Simulation summary

trigonal NbW₃S₄Se₄ in #156 / GFN1-xTB (tight binding) / density of states within about 0.4 eV of the Fermi level 0.305 states/eV per atom
MgCoO2 in Pc, neutral O vacancy (next to 3 Co and 1 Mg), 32-atom cell / HSE / net spin moment of the cell 0.000 μB / largest spin moment on one atom 2.452 μB
GaAl3P3As in Pmm2, neutral P vacancy (site 3 of 3), 32-atom cell / GGA-PBE / mean outward shift of the defect site's first shell of neighbours -0.150 Å / largest shift of a host atom 0.213 Å
InGaSeTe, two-dimensional crystal / PBE+D3(BJ) (remark: doubtful) / ionization potential 4.84 eV
tetragonal lead fluoride (PbF₂) in #92, (001) slab, 6.0 Å thick film / GGA-PBEsol / electron affinity 2.08 eV
alpha-Bi₂Se₃, two-dimensional crystal, 2 monolayers / HSE06@PBE / ionization potential 5.92 eV
LaPd2Sb2 in P4/nmm / LAK / density of states within about 0.4 eV of the Fermi level 0.360 states/eV per atom
orthorhombic tungsten molybdenum sulfide (WMoS₄) in #51, two-dimensional crystal, 2 monolayers / HSE06@PBE / calculated smallest direct gap 2.194 eV [observed: bulk Mo0.5W0.5S2 (alloy, 2H, P63/mmc): smallest direct gap 1.94 eV (80 K, reflectance spectroscopy)]
trigonal silver chromium telluride (AgCrTe₂) in #164, (112̄0) slab, 8.3 Å thick film / AM05 / density of states within about 0.2 eV of the Fermi level 0.337 states/eV per atom / spin polarisation near the Fermi level 97.92 % / largest spin moment on one atom 3.243 μB
monoclinic Li₂Zn intermetallic in #8, neutral lithium-site vacancy (site 2 of 2), 27-site supercell / PBE+D3(BJ) / density of states within about 0.4 eV of the Fermi level 0.389 states/eV per atom
trigonal Ga₆P₅As in #156 / GGA-PBEsol / lattice constant a 3.869 Å / lattice constant c 18.96 Å
trigonal Si₂CGe in #156, (112̄0) slab, 6.8 Å thick film / GGA-PBE / electron affinity 4.23 eV
tetragonal cesium tin lead iodide (Cs₄Sn₃PbI₁₂) in #87 / GGA-PBE / energy of mixing from CsSnI3 and CsPbI3 in the P4/mbm structure 0.547 meV/atom / hole mass (harmonic mean over directions) 0.131 m_e
zinc telluride (ZnTe), (110) slab, 15.0 Å thick film / HSE06@PBE / calculated smallest direct gap 2.513 eV [observed: bulk ZnTe (F-43m): band gap 2.39 eV (2 K)]
wurtzite SnC / GGA-PBEsol / volume 16.3 Å³/atom
orthorhombic aluminum niobium oxide (AlNbO₄) in #65, (100) slab, 9.5 Å thick film / LDA / surface energy 2.62 J/m2
cubic Ti₃Sb, neutral titanium-on-antimony antisite, 32-atom supercell, Ti-rich conditions / r²SCAN / formation energy -0.05 eV
trigonal Sn₂SiGe₃ in #156, (112̄0) slab, H-passivated thin film, t = 8.4 Å / LDA / calculated smallest direct gap 1.240 eV
Ga2Al3P2As3 in Cm, (010) surface, 4.0 Å film / HSE06@PBE / calculated smallest direct gap 2.780 eV
hexagonal tantalum niobium nitride (TaNb₄N₅) in #187 / r2SCAN+SOC (remark: doubtful: it includes the strain energy of another functional's geometry) / formation energy -1.33 eV/atom
hexagonal titanium nitride (TiN) in #194, oxygen at the nitrogen position, 1 out of 18 / GGA-PBE / substitution energy -1.87 eV
monoclinic Hf₂GeSiO₈ in #12 / MACE-MPA-0 (machine-learned potential) / bulk modulus 213 GPa
NbHfV2O8 in C222 / GGA-PBEsol / magnetic moment 0.25 μB/atom
trigonal lithium zirconium nitride (Li₂ZrN₂) in #164 / revPBE (remark: doubtful: it includes the strain energy of another functional's geometry) / formation energy -1.03 eV/atom
monoclinic Al₅PAs₄ in #8, neutral phosphorus-on-arsenic antisite (site 4 of 4), 30-site supercell / GGA-PBEsol / mean outward shift of the defect site's first shell of neighbours -0.064 Å / largest shift of a host atom 0.067 Å
trigonal SnSi₃Ge₄ in #156, aluminum at the silicon position (next to 3 Ge and 1 Si), 1 out of 12 / GGA-PBE / density of states within about 0.4 eV of the Fermi level 0.098 states/eV per atom
marcasite-type FeSe₂ in #58 / GGA-PBE (remark: doubtful) / lattice constant a 4.809 Å / lattice constant b 5.788 Å / lattice constant c 3.606 Å [observed: a = 4.8 Å (oP6, on the paper's own axes)]
trigonal Ge₂SiC in #156, (112̄0) slab, 7.2 Å thick film / GGA-PBE / calculated smallest direct gap 0.555 eV
monoclinic LiYO₂, (010) slab, 12.2 Å thick film / GGA-PBEsol / ionization potential 4.57 eV
InGaSe2, sheet / GGA-PBE (remark: doubtful) / electron affinity 3.87 eV
monoclinic strontium lanthanum tantalum arsenide (Sr₂LaTaAs₄) in #12, (100) slab, 7.1 Å thick film / r²SCAN / density of states within about 0.2 eV of the Fermi level 0.506 states/eV per atom
CaCuP in P63/mmc, Pb substituting for Cu, 1 in 8 / PET-OMat-S (machine-learned potential) / substitution energy 2.53 eV